Computed values

| Formula | Symmetry | System | measured | Method | Remark | Result |
|---|---|---|---|---|---|---|
| CsKWBr6 | F-43m | - | - | PET-OMat-S (machine-learned potential) | - | longitudinal sound velocity v_l (polycrystalline) 1.824 km s⁻¹; polycrystalline transverse sound velocity 0.919 km s⁻¹; Debye temperature derived from elastic moduli 93.06 K |
| Nb5WC3N3 | P3m1 | -2.25% biaxial strain in the (10-10) plane | - | r2SCAN meta-GGA | - | mean atomic volume 10.7 A^3/atom |
| Ag2BiSbS2Cl4 | Amm2 | - | - | r²SCAN+D3(BJ) | - | optical absorption threshold at 10 per micron 2.586 eV; R at 589 nm 25.20 %; optical constant n at 589 nm 3.013; imaginary part of the refractive index at 589 nm 0.095; optical constant n at 193 nm 1.611; imaginary part of the refractive index at 193 nm 1.506 |
| Y2Pt3PdSn2 | P3m1 | - | - | PET-OMAD-S (machine-learned potential) | - | heat of formation -1.00 eV/atom |
| In2O | R-3m | - | - | rev-vdW-DF2 | doubtful: it relaxed to a cell whose proportions differ from the given one's by over 8% | mean atomic volume 20.3 A^3/atom |
| WSn2S5Se | P3m1 | - | - | rev-vdW-DF2 | - | mass per unit volume 5.617 g/cm^3; mean distance to the closest neighbouring atom 2.546 angstrom; lattice parameter a 3.568 angstrom; c 17.71 angstrom; avg. NN distance at the W site (6 neighbors) 2.535 angstrom |
| Sc2MnPt9 | I4/mmm | I4/mmm order with 56% unlike pairs | - | r2SCAN meta-GGA | - | mean atomic volume 15.5 A^3/atom |
| ordered Cs0.25Li0.75TaSe3 | Im-3 | - | - | HSE06 hybrid DFT | - | computed band gap 0.23 eV |
| KBiHf2O6 | R3 | - | - | GGA-PBEsol | - | mean atomic volume 13.9 A^3/atom |
| SrNbO3 | P63mc | at 15 GPa | SrNbO3 (Pnma) at ambient pressure: volume 13.07 Å³/atom (diffraction) | GGA-PBEsol | - | mean atomic volume 12.4 A^3/atom |
| Ag3GeS4 | Pmn21 | +1% uniaxial strain along [001] | - | r2SCAN meta-GGA | - | longest center-to-vertex distance in the Ge coordination polyhedron 2.238 angstrom; average transverse strain -0.422 % |
| Pb3YTe4 | Cmmm | - | - | GGA-PBEsol | - | Debye temperature derived from elastic moduli 124.2 K |